Calculated properties

* Ca2Ru2O7 [I41/amd, No. 141], Se substitutional on Ru (Se_{Ru}), substitution level 1/8: SevenNet-0 (machine-learned potential) substitution energy 1.1 eV
* Ti2MoAl3 [Cmmm, No. 65], (100) slab, thickness t = 8.1 Å: EAM (force field) surface energy 1.3 J/m2
* ordered Mg0.2Cd0.8Se, (010) film, thickness ≈ 9 Å, indexed as {110} in the underlying cubic cell: PBEsol electron affinity 4.2 eV
* SrMnGe [P4/nmm, No. 129], (100) slab, thickness t = 7.9 Å: HSE12 (remark: doubtful: it includes the strain energy of another functional's geometry) surface energy 1.3 J/m2
* CaB2GeO6 [R-3], Bi substituting for Ge, 1 in 4: HSE06 substitution energy 3.8 eV
* BiSb3Te6 [P21/m, No. 11]: HSE06 theoretical smallest direct gap 0.776 eV; vs experiment: BiSb3Te6 (alloy, R-3m): band gap 0.17 eV (FTIR absorption edge)
* HfFeP [Pnma], (100) surface, 15.5 Å film: r²SCAN+SOC work function 4.8 eV
* Ga2SiTe [I-42d, No. 122], P substitutional on Si (P_{Si}), substitution level 1/8: r²SCAN theoretical widest gap near the Fermi level 0.961 eV, theoretical gap between filled and empty levels 0.000 eV
* Y5Ge3 [P63/mcm]: r²SCAN+rVV10 density of states within about 0.4 eV of the Fermi level 0.526 states/eV per atom
* YVO4 [I41/amd], Ir substituting for V, 16.7% Ir: HSE06 lattice constant a 7.136 Å, lattice constant c 6.325 Å, mean distance from the doped site to its 4 nearest neighbours 1.827 Å, change in volume per atom 1.358 %
* HfPtGe [P31m, No. 157], Co substitutional on Pt (Co_{Pt}), substitution level 1/9: r²SCAN (remark: doubtful: the cells may differ in a second way, such as a distortion that only some of them made, so their differences needn't come from the stated change) lattice constant a 6.660 Å, mean distance from the doped site to its 12 nearest neighbours 2.824 Å
* ordered PbSe0.5Te0.5 [Pm, No. 6], Sb substitutional on Te (Sb_{Te}) (site 2 of 3), substitution level 1/6: r²SCAN (remark: doubtful) substitution energy 1.3 eV
* TbNiBC [P4/nmm], Co substituting for Ni, 1 in 8: r²SCAN density of states within about 0.4 eV of the Fermi level 0.532 states/eV per atom, spin polarisation near the Fermi level -57.83 %, net spin moment of the cell 49.04 μB, largest spin moment on one atom 5.961 μB
* SrCu [R-3m]: HSE06 density of states within about 0.2 eV of the Fermi level 0.479 states/eV per atom
* ordered Cd0.125Zn0.875S0.875Se0.125 [P3m1, No. 156], Sb substitutional on Se (Sb_{Se}), substitution level 1/4: SOGGA (remark: doubtful: the moment doesn't fit the electron count, so bands are partly filled on this k-mesh) net spin moment of the cell 0.571 μB, largest spin moment on one atom 0.131 μB
* V2MnBr6 [C2/m, No. 12], sheet, 2 layers thick: HSE06 (remark: not the ground state) ionization energy 6.4 eV